Simulation summary

KCu2VS4 (space group P-42m) was studied in DFT-PBE, where its average volume per atom equals 27.0 Å^3/atom.
Within PBE0, LiLuO2 (space group Pmmn) is found to have a calculated bandgap energy of 6.64 eV.
Within hybrid DFT (HSE06), SrB2O3F2 (space group P31m) is found to have a magnetization M of 0.00 μB/atom.
Within hybrid DFT (HSE06), CsAuTe2 (space group Cmcm) is found to have a calculated direct gap Eg^dir of 1.71 eV, a ρ_calc of 4.64 g/cm3 and an energy above the lowest-energy combination of other phases of 22 meV per atom.
Within r2SCAN+U, Cr3VO6 (space group P-1) is found to have a calculated direct gap Eg^dir of 1.14 eV.
ZnCoGeS4 (space group I-42m) (transition: Néel) was studied in r2SCAN fit to orders, mean field, where its mean-field Néel temperature T_N from energy mapping equals 423 K.
Within DFT (r2SCAN), CsMoP2Te7 (space group C2) is found to have a calculated bandgap energy of 0.61 eV.
Within DFT (r2SCAN), Zr2CoGe2 (space group C2/m) is found to have a ρ_calc of 7.60 g/cm3 and an energy of cohesion of 5.53 eV/atom.
KEuW2O6 (space group Fm-3m) was studied in DFT (r2SCAN), where its largest atomic magnetic moment equals 6.79 μB, its saturation magnetic polarisation Js equals 0.65 T, its magnitude of the spin polarization at the Fermi level equals 7 % and its energy by which FM order is favored over the best competing order equals 2 meV per magnetic atom.
Cs3FeAuO4 (space group C2/c) was studied in DFT (r2SCAN), where its largest atomic magnetic moment equals 3.59 μB and its saturation magnetic polarisation Js equals 0.00 T.
Within DFT (r2SCAN), Li5CoN3 (space group C2/m) (no spin) is found to have an average volume per atom of 8.8 Å^3/atom.
Within DFT (r2SCAN), La2AuRuO6 (space group Pnnm) is found to have an E_f of -2.22 eV/atom.
Within G0W0@r2SCAN, before the exciton, LiZn2AlS4 (space group Pmn21) is found to have a calculated G₀W₀ quasiparticle gap (excitonic effects neglected) of 4.76 eV.
Within DFT (r2SCAN), NbVO5 (space group Pmn21) is found to have an E_f of -2.65 eV/atom.
γ-Bi2MoO6 was studied in r2SCAN+rVV10, where its E_f equals -1.80 eV/atom.
Within the Bethe-Salpeter equation (on r2SCAN's bands, from HSE06's gap), Fr3Bi2Cl9 (space group R3m) (gap: HSE06) is found to have a first optically allowed excitonic transition energy (using the HSE06 bandgap) of 3.69 eV.
Within DFT (r2SCAN), KSc(CO3)2 (space group R-3m) is found to have a modulus of elasticity in shear of 25 GPa and a tensile modulus of 65 GPa.
Within PBEsol+DMFT at 600 K, TiIBr2 (space group Cmcm) (double counting: following, kelvin: 600) is found to have a share of the density of states projected onto magnetic ions at the poorer gap edge in dynamical mean-field theory (0 if there is no gap or a wide band sets it) of 88 %.
Measurements on AgInTe2 (I-42d) find a formation enthalpy of -115 kJ/mol, or -0.298 eV per atom (at 298 K, by electromotive force measurements). AgInTe2 (space group I41/amd) was studied in DFT (r2SCAN), where its E_f equals -0.25 eV/atom.
KCuS (space group R32) was studied in r2SCAN+rVV10, where its E_f equals -0.81 eV/atom.
AgMnCl3 (space group Cmcm) was studied in DFT (r2SCAN), where its calculated direct gap Eg^dir equals 2.84 eV.
Fe2V3O8 (space group Cm) was studied in r2SCAN+U, where its average volume per atom equals 10.7 Å^3/atom.
Within DFT (r2SCAN), NaTlMnI4 (space group I-4) is found to have an average volume per atom of 48.0 Å^3/atom.
KBa2OsO6 (space group P21/c) was studied in DFT (r2SCAN), where its E_f equals -2.13 eV/atom.